Computed values

## LiAlO2 (lithium metaaluminate) (I-42d), temperature: 300
r²SCAN results
largest eigenvalue of κ_lat (r2SCAN, phonon BTE, T = 300 K): 37.68 W/(m·K)
mean κ_lat at room temperature with no phonon–isotope scattering (r2SCAN phonon BTE): 30.65 W/(m·K)
4-phonon to total scattering rate ratio for heat-carrying modes (phonon BTE, r2SCAN, 300 K): 5.0 %
phonon mean free path at which the normalized cumulative κL reaches 0.5 (BTE with r2SCAN, T = 300 K): 39.2 nm
r2SCAN phonon thermal conductivity in the a direction at room temperature from Boltzmann transport theory: 26.32 W/(m·K)
component of the lattice thermal conductivity tensor along b at room temperature (DFT-r2SCAN, BTE): 26.32 W/(m·K)
lab value: LiAlO2 (P41212): thermal conductivity 13.5 W/(m K) (300 K, experimental value quoted from Ortiz et al.)

## K3Ba4AgHf4Ta4O24 (P-43m), temperature: 300
r²SCAN results
largest eigenvalue of κ_lat (r2SCAN, phonon BTE, T = 300 K): 5.38 W/(m·K)
mean κ_lat at room temperature with no phonon–isotope scattering (r2SCAN phonon BTE): 5.41 W/(m·K)
4-phonon to total scattering rate ratio for heat-carrying modes (phonon BTE, r2SCAN, 300 K): 10.9 %
phonon mean free path at which the normalized cumulative κL reaches 0.5 (BTE with r2SCAN, T = 300 K): 11.4 nm
r2SCAN phonon thermal conductivity in the a direction at room temperature from Boltzmann transport theory: 5.38 W/(m·K)
component of the lattice thermal conductivity tensor along b at room temperature (DFT-r2SCAN, BTE): 5.38 W/(m·K)

## MgO (magnesium monoxide) (Fm-3m), temperature: 300
r²SCAN results
largest eigenvalue of κ_lat (r2SCAN, phonon BTE, T = 300 K): 58.16 W/(m·K)
mean κ_lat at room temperature with no phonon–isotope scattering (r2SCAN phonon BTE): 66.32 W/(m·K)
4-phonon to total scattering rate ratio for heat-carrying modes (phonon BTE, r2SCAN, 300 K): 10.2 %
phonon mean free path at which the normalized cumulative κL reaches 0.5 (BTE with r2SCAN, T = 300 K): 43.2 nm
r2SCAN phonon thermal conductivity in the a direction at room temperature from Boltzmann transport theory: 58.16 W/(m·K)
component of the lattice thermal conductivity tensor along b at room temperature (DFT-r2SCAN, BTE): 58.16 W/(m·K)
lab value: thermal conductivity 36 W/(m K) (filler material)

## BeW6O12 (P1)
r²SCAN results
largest eigenvalue of κ_lat (r2SCAN, phonon BTE, T = 300 K): 22.83 W/(m·K)

## breyite (monocalcium silicate) (P-1)
r²SCAN results
largest eigenvalue of κ_lat (r2SCAN, phonon BTE, T = 300 K): 3.69 W/(m·K)

## Ga2Te5 (digallium pentatelluride) (I4/m), temperature: 300
r2SCAN+rVV10 results
largest eigenvalue of κ_lat (r2SCAN, phonon BTE, T = 300 K): 4.31 W/(m·K)
mean κ_lat at room temperature with no phonon–isotope scattering (r2SCAN phonon BTE): 3.18 W/(m·K)
4-phonon to total scattering rate ratio for heat-carrying modes (phonon BTE, r2SCAN, 300 K): 7.9 %
phonon mean free path at which the normalized cumulative κL reaches 0.5 (BTE with r2SCAN, T = 300 K): 59.6 nm
r2SCAN phonon thermal conductivity in the a direction at room temperature from Boltzmann transport theory: 2.54 W/(m·K)
component of the lattice thermal conductivity tensor along b at room temperature (DFT-r2SCAN, BTE): 2.54 W/(m·K)

## ZnPtO3 (R3c), temperature: 300
r²SCAN results
largest eigenvalue of κ_lat (r2SCAN, phonon BTE, T = 300 K): 18.65 W/(m·K)
mean κ_lat at room temperature with no phonon–isotope scattering (r2SCAN phonon BTE): 18.55 W/(m·K)
4-phonon to total scattering rate ratio for heat-carrying modes (phonon BTE, r2SCAN, 300 K): 7.0 %
phonon mean free path at which the normalized cumulative κL reaches 0.5 (BTE with r2SCAN, T = 300 K): 132.8 nm
r2SCAN phonon thermal conductivity in the a direction at room temperature from Boltzmann transport theory: 18.15 W/(m·K)
component of the lattice thermal conductivity tensor along b at room temperature (DFT-r2SCAN, BTE): 18.15 W/(m·K)

## NaLiGa6Sn2P8 (P3m1), temperature: 300
r2SCAN+rVV10 results
largest eigenvalue of κ_lat (r2SCAN, phonon BTE, T = 300 K): 15.15 W/(m·K)
mean κ_lat at room temperature with no phonon–isotope scattering (r2SCAN phonon BTE): 11.29 W/(m·K)
4-phonon to total scattering rate ratio for heat-carrying modes (phonon BTE, r2SCAN, 300 K): 10.8 %
phonon mean free path at which the normalized cumulative κL reaches 0.5 (BTE with r2SCAN, T = 300 K): 51.0 nm
r2SCAN phonon thermal conductivity in the a direction at room temperature from Boltzmann transport theory: 15.15 W/(m·K)
component of the lattice thermal conductivity tensor along b at room temperature (DFT-r2SCAN, BTE): 15.15 W/(m·K)

## Tl2CdSiTe4 (I-42m), temperature: 300
r2SCAN+rVV10 results
largest eigenvalue of κ_lat (r2SCAN, phonon BTE, T = 300 K): 0.66 W/(m·K)
mean κ_lat at room temperature with no phonon–isotope scattering (r2SCAN phonon BTE): 0.40 W/(m·K)
4-phonon to total scattering rate ratio for heat-carrying modes (phonon BTE, r2SCAN, 300 K): 27.3 %
phonon mean free path at which the normalized cumulative κL reaches 0.5 (BTE with r2SCAN, T = 300 K): 3.2 nm
r2SCAN phonon thermal conductivity in the a direction at room temperature from Boltzmann transport theory: 0.25 W/(m·K)
component of the lattice thermal conductivity tensor along b at room temperature (DFT-r2SCAN, BTE): 0.25 W/(m·K)

## Dy2O3 (dysprosium(III) oxide) (P-3m1)
r²SCAN results
largest eigenvalue of κ_lat (r2SCAN, phonon BTE, T = 300 K): 5.97 W/(m·K)

## CaGa2AlON3 (P63mc), temperature: 300
r²SCAN results
largest eigenvalue of κ_lat (r2SCAN, phonon BTE, T = 300 K): 55.77 W/(m·K)
mean κ_lat at room temperature with no phonon–isotope scattering (r2SCAN phonon BTE): 49.25 W/(m·K)
4-phonon to total scattering rate ratio for heat-carrying modes (phonon BTE, r2SCAN, 300 K): 3.0 %
phonon mean free path at which the normalized cumulative κL reaches 0.5 (BTE with r2SCAN, T = 300 K): 69.3 nm
r2SCAN phonon thermal conductivity in the a direction at room temperature from Boltzmann transport theory: 55.77 W/(m·K)
component of the lattice thermal conductivity tensor along b at room temperature (DFT-r2SCAN, BTE): 55.77 W/(m·K)

## Bi2TeS2 (R3m), temperature: 300
r2SCAN+rVV10 results
largest eigenvalue of κ_lat (r2SCAN, phonon BTE, T = 300 K): 2.18 W/(m·K)
mean κ_lat at room temperature with no phonon–isotope scattering (r2SCAN phonon BTE): 1.75 W/(m·K)
4-phonon to total scattering rate ratio for heat-carrying modes (phonon BTE, r2SCAN, 300 K): 8.5 %
phonon mean free path at which the normalized cumulative κL reaches 0.5 (BTE with r2SCAN, T = 300 K): 42.7 nm
r2SCAN phonon thermal conductivity in the a direction at room temperature from Boltzmann transport theory: 2.18 W/(m·K)
component of the lattice thermal conductivity tensor along b at room temperature (DFT-r2SCAN, BTE): 2.18 W/(m·K)

## pyrochlore Lu2Pt2O7, temperature: 300
r²SCAN results
largest eigenvalue of κ_lat (r2SCAN, phonon BTE, T = 300 K): 14.99 W/(m·K)
mean κ_lat at room temperature with no phonon–isotope scattering (r2SCAN phonon BTE): 15.07 W/(m·K)
4-phonon to total scattering rate ratio for heat-carrying modes (phonon BTE, r2SCAN, 300 K): 6.0 %
phonon mean free path at which the normalized cumulative κL reaches 0.5 (BTE with r2SCAN, T = 300 K): 212.9 nm
r2SCAN phonon thermal conductivity in the a direction at room temperature from Boltzmann transport theory: 14.99 W/(m·K)
component of the lattice thermal conductivity tensor along b at room temperature (DFT-r2SCAN, BTE): 14.99 W/(m·K)

## CsInWO4BrCl (Cmce)
r²SCAN results
largest eigenvalue of κ_lat (r2SCAN, phonon BTE, T = 300 K): 0.88 W/(m·K)

## hexagonal perovskite RbMgH3 (P63/mmc), temperature: 300
r²SCAN results
largest eigenvalue of κ_lat (r2SCAN, phonon BTE, T = 300 K): 7.06 W/(m·K)
mean κ_lat at room temperature with no phonon–isotope scattering (r2SCAN phonon BTE): 7.19 W/(m·K)
4-phonon to total scattering rate ratio for heat-carrying modes (phonon BTE, r2SCAN, 300 K): 5.0 %
phonon mean free path at which the normalized cumulative κL reaches 0.5 (BTE with r2SCAN, T = 300 K): 90.9 nm
r2SCAN phonon thermal conductivity in the a direction at room temperature from Boltzmann transport theory: 6.72 W/(m·K)
component of the lattice thermal conductivity tensor along b at room temperature (DFT-r2SCAN, BTE): 6.72 W/(m·K)

## SrAl2Te4 (I422), temperature: 300
r2SCAN+rVV10 results
largest eigenvalue of κ_lat (r2SCAN, phonon BTE, T = 300 K): 2.95 W/(m·K)
mean κ_lat at room temperature with no phonon–isotope scattering (r2SCAN phonon BTE): 1.70 W/(m·K)
4-phonon to total scattering rate ratio for heat-carrying modes (phonon BTE, r2SCAN, 300 K): 13.0 %
phonon mean free path at which the normalized cumulative κL reaches 0.5 (BTE with r2SCAN, T = 300 K): 13.8 nm
r2SCAN phonon thermal conductivity in the a direction at room temperature from Boltzmann transport theory: 1.04 W/(m·K)
component of the lattice thermal conductivity tensor along b at room temperature (DFT-r2SCAN, BTE): 1.04 W/(m·K)